Task: estimate the GGA-PBE result for AlInMnNi (P4/mmm).
Answer: magnetization M 0.67 μB per atom

Q: What does PET-OMAD-S (machine-learned potential) give for BaSrNI (R3m, #160)?
A: The K0 is 39 GPa.

Task: estimate the DFT-LDA result for GeSi9 (I-4).
Answer: theoretical direct gap Eg,dir 1.141 eV

Task: estimate the PET-MAD-S 1.6 (machine-learned potential) result for HfZrSi2 (P4/mmm, #123).
Answer: Voigt–Reuss–Hill shear modulus 44.01 GPa, aggregate Young's modulus Y (VRH) 118.1 GPa, single-crystal elastic constant C11 187.5 GPa, single-crystal elastic constant C12 158.5 GPa, single-crystal elastic constant C13 27.10 GPa and single-crystal elastic constant C33 317.0 GPa

Task: estimate the MACE-MPA-0 (machine-learned potential) result for LiZn (Cmmm, #65).
Answer: volume 15.2 A^3/atom
In experiments on LiZn (Fd-3m), the volume is 15.14 Å³/atom (diffraction).

Task: estimate the GGA-PBE result for GaAlSe3 (R3c, #161).
Answer: density ρ 5.117 g/cm^3, mean NN distance 2.556 Å, lattice parameter a 6.522 Å, c 17.64 Å and average of the 6 shortest interatomic distances from the Ga site 2.633 Å

Task: estimate the LDA (VWN) result for Ca3ZnO4 (R-3m, #166).
Answer: harmonic average of the effective mass of holes over crystal directions 0.898 m_0

Q: What does GGA-PBE give for MnFe2Pd2Ni7 (Pmm2) (+1.6% uniaxial strain along [010], other dimensions held)?
A: The average DOS within approximately ±0.4 eV of the Fermi level is 0.841 states/eV per atom, the spin polarisation of the electronic states near the Fermi level is -45.90 %, the largest on-site spin moment is 3.519 μB, the strain energy per atom is 2.405 meV/atom and the σ_uniaxial (tensile > 0) is 3.953 GPa.

Task: estimate the rSCAN result for a freestanding sheet of VWS2Se2.
Answer: work function 5.74 eV

Task: estimate the MACE-MPA-0 (machine-learned potential) result for InAl4AsSb4 (R3m).
Answer: formation energy -0.18 eV/atom

Q: What does r²SCAN give for K3NaCrCl6 (R-3m, #166)?
A: The density ρ is 2.123 g/cm^3, the mean NN distance is 2.703 Å, the lattice parameter a is 12.71 Å, the c is 6.789 Å and the average of the 6 shortest interatomic distances from the Cr site is 2.524 Å.

Q: What does GGA-PBEsol give for In8SeS4Te3 (Cmm2, #35)?
A: The maximum first-shell bond length around indium is 4.245 Å.